Computed values

compound & space group & system & method & remark & volume [Å3/atom] & measured \\
\hline
trigonal NbTi$_{2}$Mo$_{3}$N$_{6}$ & P3m1 & at 2.5 GPa & DFT (r2SCAN) & - & 9.9 & - \\
monoclinic ordered CoNiGe$_{0.75}$Si$_{1.25}$ & Pm & - & DFT-PBEsol & - & 12.1 & - \\
tetragonal ordered Al$_{0.5}$In$_{0.5}$N & P4/mmm & at 3 GPa & SevenNet-l3i5 (machine-learned potential) & - & 11.0 & - \\
tetragonal MnZnF$_{4}$ & I4$_{1}$/a & - & PET-OMat-S (machine-learned potential) & not the ground state & 12.2 & - \\
orthorhombic ordered Hf$_{0.25}$Ti$_{0.75}$ & Imm2 & +1.2% uniaxial strain along [100] & vdW-DF2 & - & 19.5 & - \\
Hg2SeTe & P-4m2 & - & DFT-PBE & - & 33.8 & - \\
rhombohedral Zr$_{2}$WSiO$_{8}$ & R3m & +0.75% uniaxial strain along [0001] & DFT (r2SCAN) & - & 26.0 & - \\
monoclinic ordered NiGe$_{0.25}$Si$_{0.75}$ & Pm & -1.2% biaxial strain in the (010) plane & SevenNet-l3i5 (machine-learned potential) & - & 12.4 & - \\
tetragonal WCoNi$_{2}$Si$_{8}$ & P4mm & - & DFT-PBE & - & 13.8 & - \\
ZrMn$_{2}$ Laves phase & - & - & DFT (LDA) & doubtful & 13.4 & - \\
monoclinic Ni$_{3}$Cu$_{3}$InBi & Pm & -0.5% biaxial strain in the (001) plane & DFT-PBEsol & - & 13.6 & - \\
Gd3PtAu6B2 & R-3m & - & PBE+U & - & 18.6 & - \\
PdSe & P42/m & - & DFT (r2SCAN) & - & 20.1 & PdSe (P42/mbc): volume 19.50 Å³/atom (153 K, diffraction) \\
tetragonal HfGeSi$_{2}$O$_{8}$ & I$\bar{4}$m2 & +2% biaxial strain in the (110) plane & DFT-PBEsol & - & 10.3 & - \\
beta-LiPb & - & - & DFT (LDA) & - & 20.6 & volume 21.84 Å³/atom (diffraction) \\
Hg2SbI & P-6m2 & at 0.5 GPa & DFT-PBE & - & 30.5 & - \\
w-BN & P6$_{3}$mc & -1% uniaxial strain along [0001] & PET-MAD-S 1.6+D3(BJ) (machine-learned potential) & - & 5.8 & unstrained BN (F-43m): volume 5.91 Å³/atom (diffraction) \\
monoclinic ordered LuGa$_{0.5}$Al$_{0.5}$O$_{3}$ & Cm & - & DFT-PBE & - & 13.1 & - \\
rhombohedral ordered In$_{0.5}$Ga$_{0.5}$As$_{0.5}$Sb$_{0.5}$ & R3m & at 6 GPa & PET-OMat-S (machine-learned potential) & - & 26.9 & - \\
tetragonal Na$_{3}$Ag$_{3}$O$_{2}$I$_{2}$ & P$\bar{4}$m2 & +1% biaxial strain in the (001) plane & DFT-PBEsol & - & 19.5 & - \\
tetragonal ScSb$_{2}$S$_{4}$I & P4/mmm & - & optB86b-vdW & - & 31.5 & - \\
tetragonal SbO$_{2}$ & P4$_{2}$/mnm & - & DFT (r2SCAN) & - & 13.5 & SbO2 (Pna21): volume 12.90 Å³/atom (diffraction) \\
ScMn2AlAs & I4mm & spins alternating (110) planes & DFT-PBEsol & - & 15.3 & - \\
rhombohedral ScAlO$_{3}$ & R$\bar{3}$c & at 15 GPa & PET-OMat-S (machine-learned potential) & - & 9.1 & ScAlO3 (Pnma) at ambient pressure: volume 9.30 Å³/atom (283 K, diffraction) \\